Calculated properties

compound & symmetry & system & functional & remark & result & measured \\
\hline
CaFeO$_2$ & C2/m & - & r²SCAN & - & density 4.476 g/cm³; mean distance to the nearest neighbour 2.078 Å; mean distance from Fe to its 4 nearest neighbours 1.937 Å & - \\
Sc$_2$RuPt & P4/mmm & +2% biaxial strain in the (100) plane & GGA-PBEsol & - & energy relative to the unstrained cell 12.29 meV/atom; mean in-plane stress, positive in tension 5.846 GPa & - \\
NbRh & P4/mmm & - & GGA-PBEsol & - & density of states within about 0.2 eV of the Fermi level 0.812 states/eV per atom; mean Fermi velocity 6.120 10⁵ m/s & - \\
YPd$_6$Si & P4/mmm & - & r2SCAN-L & doubtful: it includes the strain energy of another functional's geometry & energy of formation -0.57 eV/atom & - \\
WMoRhAg & Pmmm & - & r²SCAN & - & density 13.35 g/cm³; mean distance to the nearest neighbour 2.715 Å; lattice constant a 3.743 Å; lattice constant b 3.933 Å; lattice constant c 4.145 Å; mean distance from the Ag site to its 12 nearest neighbours 2.788 Å & - \\
tetragonal Pt2RhSc & P4/mmm & - & GGA-PBEsol & - & bulk modulus 224 GPa & - \\
InAlPSb & P222$_1$ & - & MACE-MPA-0 (machine-learned potential) & - & shear modulus (Hill average) 25.85 GPa; Young's modulus (Hill average) 67.73 GPa; Poisson's ratio (Hill average) 0.310; Vickers hardness (empirical estimate) 3.903 GPa; longitudinal speed of sound in a polycrystal 4.615 km/s; transverse speed of sound in a polycrystal 2.421 km/s & - \\
VTiCN & R3m & at 7.5 GPa & GGA-PBEsol & without LO-TO splitting & top optical phonon 737 cm-1 & - \\
Al$_2$IClBr$_4$ & P1 & - & PET-OMat-S+D3(BJ) (machine-learned potential) & - & energy of formation -1.37 eV/atom & - \\
MnPd & Cmmm & - & PBEsol+DMFT & not the ground state & largest lasting moment of a d shell in the paramagnet 3.886 μB; largest instantaneous moment of a d shell 3.980 μB & - \\
MgHfIrAl & F-43m & - & GGA-PBEsol & - & mean electron mass 1.21 m_e & - \\
CsK$_3$Au$_2$Sb$_2$ & Pm & - & r2SCAN50 & - & calculated band gap 3.24 eV & - \\
HfTiSnO$_6$ & P312 & - & GGA-PBEsol & - & bulk modulus 203 GPa & - \\
BiSeBr & P2$_1$/m & - & AFQMC & - & cohesive energy 2.810 eV/atom & - \\
SnGe2 & Imm2 & - & GGA-PBEsol & - & calculated band gap 0.00 eV & - \\
CsKRb$_2$Te$_2$ & P$\bar{3}$m1 & - & GGA-PBEsol & - & energy of formation -0.96 eV/atom & - \\
YNi$_4$Al & Cmmm & - & HSE & - & calculated band gap 0.00 eV & - \\
MoVC & Cmmm & - & r²SCAN & - & density 7.434 g/cm³; mean distance to the nearest neighbour 2.025 Å; lattice constant a 6.678 Å; lattice constant b 7.120 Å; lattice constant c 2.986 Å; mean distance from the Mo site to its 3 nearest neighbours 2.095 Å & - \\
CaSnF$_6$ & P312 & at 16 GPa & r²SCAN & - & lowest optical phonon at the zone centre (negative if imaginary) -32.89 cm⁻¹; mean electronic relative permittivity 2.262; long-wavelength refractive index (mean over directions) 1.504; birefringence (extraordinary less ordinary index) 0.022 & - \\
BaGa & R$\bar{3}$m & -1.5% uniaxial strain along [11-20] & PET-OMat-S (machine-learned potential) & without LO-TO splitting & top optical phonon 202 cm-1 & - \\
ordered Zr$_{0.5}$Ti$_{0.5}$Se$_2$ & P2/m & - & r2SCAN+D3(BJ) & doubtful: so small a gap may close between the k-points & calculated band gap 0.03 eV & - \\
SrAuAl$_3$ & I4mm & - & SOGGA & - & density of states within about 0.2 eV of the Fermi level 0.378 states/eV per atom & - \\
Nb$_4$SiC$_2$P & P$\bar{6}$m2 & - & PET-OMAD-S (machine-learned potential) & - & shear modulus (Hill average) 118.4 GPa; Young's modulus (Hill average) 298.7 GPa; elastic constant C11 321.6 GPa; elastic constant C12 123.4 GPa; elastic constant C13 166.3 GPa; elastic constant C33 325.6 GPa & - \\
ordered SnS$_{0.6}$Se$_{0.4}$ & R$\bar{3}$m & on the lattice of Pb5S3Se2 & GGA-PBEsol & - & calculated band gap 0.00 eV & SnS0.6Se0.4 (alloy, Pnma): band gap = 1.13 eV (nanostructure, diffuse reflectance) \\